DFT results

Crystal & Space group & Case & Functional & Remark & Result & experiment \\
\hline
Mn3Ni3Ga2 & P-6m2 & - & r²SCAN & - & largest local moment 3.53 μB; magnetisation μ0M 0.00 T; magnitude of the spin polarisation P at the Fermi energy 0.0 %; magnetic energy difference ΔE = E_other − EFM (lowest-energy other order) -40 meV per magnetic atom & - \\
Na4FeO3 & Cm & - & r²SCAN & - & V/N 13.7 Å³ per atom & Na4FeO3 (Cc): volume 14.99 Å³/atom (diffraction) \\
Rb2LiAgCl6 & I4/mmm, no. 139 & - & HSEsol & - & formation energy per atom -1.34 eV atom⁻¹ & - \\
VBO4 & C2221, no. 20 & - & r²SCAN & - & formation energy per atom -2.48 eV atom⁻¹ & - \\
SrNi2Ge & P63/mmc & - & r²SCAN & - & theoretical density 6.06 g/cc; energy above the convex hull of competing phases 2 meV atom⁻¹; atomization energy per atom 4.16 eV atom⁻¹; electronic density of states at the Fermi level N(EF) 0.55 per eV per atom & - \\
pyrochlore TlNbO3 & - & - & r2SCAN+rVV10 & - & G-modulus 82 GPa; modulus of elasticity in tension 207 GPa & - \\
FeAsO4 & Imma, no. 74 & - & r2SCAN+U & - & magnetization M 0.00 μB/atom & - \\
Cs2OsCl4F2 & I4/mmm & - & r2SCAN+rVV10 & - & formation energy per atom -1.89 eV atom⁻¹ & - \\
TlLaTe2 & P63/mmc, no. 194 & - & HSE & - & calculated electronic band gap 1.67 eV & - \\
delafossite AgInO2 & - & - & r2SCAN+rVV10 & - & theoretical density 7.25 g/cc; energy above the convex hull of competing phases -21 meV atom⁻¹; atomization energy per atom 4.15 eV atom⁻¹ & - \\
BSF & P3m1, no. 156 & - & HSE & - & calculated electronic band gap 4.96 eV & - \\
SeOBr2 & P-1, no. 2 & - & HSE06+D3 & - & V/N 27.4 Å³ per atom & - \\
YPd2Sb & Fm-3m, no. 225 & (110) surface plane & r2SCAN+rVV10 & - & surface energy γ 1.18 J/m2 & - \\
TmCoNi2Be2 & Cmmm, no. 65 & - & GGA-PBE & 4f moments left out & magnetization M 0.00 μB/atom & - \\
Rb3Pt2Sc3S10 & Cm, no. 8 & - & r2SCAN+rVV10 & - & formation energy per atom -1.46 eV atom⁻¹ & - \\
Sm2Rh15 & R-3m, no. 166 & - & GGA-PBE & - & V/N 16.1 Å³ per atom & - \\
Cr2Se2Br & Pnma, no. 62 & - & r²SCAN & - & theoretical density 5.22 g/cc; atomization energy per atom 3.53 eV atom⁻¹; electronic density of states at the Fermi level N(EF) 0.187 per eV per atom & - \\
FeS2O6F2 & P-1, no. 2 & - & r2SCAN+U & the magnetic order is undecided & magnetization M 0.00 μB/atom & - \\
Li3VS4 & I-42m & - & r²SCAN & - & theoretical density 2.02 g/cc; energy above the convex hull of competing phases 64 meV atom⁻¹; atomization energy per atom 3.85 eV atom⁻¹ & - \\
TlHgF3 & Pm-3m & - & r²SCAN & - & magnetization M 0.00 μB/atom & - \\
ZrTa2B6 & P63/mmc, no. 194 & species: Si & r²SCAN & - & −ΔE_rxn with Si(s) 0.03 eV per Si atom; first-step silicon uptake by weight of starting material 3.6 % & - \\
SrFe2O4 & P21/m, no. 11 & - & r2SCAN+U & - & magnetization M 0.00 μB/atom & - \\
TaOs6Ir3 & R3m, no. 160 & - & r²SCAN & - & V/N 14.4 Å³ per atom & - \\
RbMn2AsPo & I4mm, no. 107 & double counting: following, kelvin: 600 & PBEsol+DMFT at 600 K, paramagnetic & - & DMFT gap in the paramagnetic phase 1.0 eV; largest long-time local moment (z component, paramagnetic DMFT) 4.7 μB; largest DMFT instantaneous on-site magnetic moment (z component) 4.73 μB & - \\